First-principles data

Compound & Symmetry & System & Theory & Remark & Volume [Å³/atom] & lab value \\
\hline
Ti4FeRh & P4/mmm & [110] axis strained uniaxially by -1.5% & MS-PBEl & - & 14.7 & - \\
Nb & Pm-3n & - & r²SCAN & - & 18.5 & Nb (Im-3m): volume = 18.07 Å³/atom (diffraction) \\
Si & Pm-3m & +1.5% biaxial strain in the (001) plane & GFN1-xTB (tight binding) & - & 17.8 & unstrained Si (Fd-3m): volume = 20.02 Å³/atom (298 K, diffraction) \\
AgAuAl & Cmmm & - & PET-OMat-S (machine-learned potential) & - & 16.7 & - \\
rock-salt GaTe & - & - & PET-OMat-S (machine-learned potential) & - & 26.0 & GaTe (C2/m): volume = 29.94 Å³/atom (diffraction) \\
Ag2GeSSe2 & Cmc21 & - & HSE & - & 24.7 & - \\
AgSnBi2Te4 & P2/m & under 2 GPa & GGA-PBEsol & - & 28.9 & - \\
Ba3Al2In4 & C2/m & at 3 GPa & SevenNet-l3i5 (machine-learned potential) & - & 30.4 & - \\
InAlO3 & R3c & (10-10) plane strained biaxially by -1% & MACE-MPA-0+D3(BJ) (machine-learned potential) & - & 10.2 & - \\
O & P42/mnm & at 2 GPa & PET-OMat-S+D3(BJ) (machine-learned potential) & - & 15.1 & - \\
MgZn2F6 & P-31m & - & CHGNet 0.3.0 (machine-learned potential) & - & 11.8 & - \\
Ti4PbC2Se & P-6m2 & - & r²SCAN & - & 14.5 & - \\
HfPd5Al4 & P4/mmm & - & PET-OMat-S (machine-learned potential) & - & 15.2 & - \\
C12H24N2S2 & P-1 & under 3 GPa & r²SCAN+rVV10 & - & 7.5 & - \\
Ru3CoCu6Al2 & Cm & [010] axis strained uniaxially by +1.5% & GGA-PBEsol & - & 12.3 & - \\
Al2NP & R3m & (10-10) plane strained biaxially by +0.8% & PBEsol+D3 & - & 15.0 & - \\
ordered Sn0.1875Ge0.75Si0.0625 & R3m & - & GGA-PBEsol & - & 24.8 & - \\
AlB2-type TiB2 & P6/mmm & [11-20] axis strained uniaxially by +2.4% & HSE & - & 8.5 & unstrained TiB2 (P6/mmm): volume = 8.59 Å³/atom (diffraction) \\
CdO & Fm-3m & - & vdW-DF3-opt2 & - & 13.3 & volume = 12.95 Å³/atom (diffraction) \\
NiAs-type BaO & - & (11-20) plane strained biaxially by -2.4% & CHGNet 0.3.0+D3(BJ) (machine-learned potential) & - & 20.6 & - \\
ZrTi2NiSi4 & Pm & (001) plane strained biaxially by -3.6% & PET-OMat-S (machine-learned potential) & - & 15.4 & - \\
Cu2ZnSnS4 & I-4 & [110] axis strained uniaxially by -2.4% & MACE-MPA-0+D3(BJ) (machine-learned potential) & - & 19.4 & unstrained Cu2ZnSnS4 (I-4): volume = 20.02 Å³/atom (293 K, diffraction) \\
CoAuAgIn & I-4m2 & under 1.5 GPa & r²SCAN+rVV10 & doubtful & 16.6 & - \\
Na2MgZrSeS3 & C2/m & C2/m order with 50% unlike pairs & GGA-PBEsol & - & 20.5 & - \\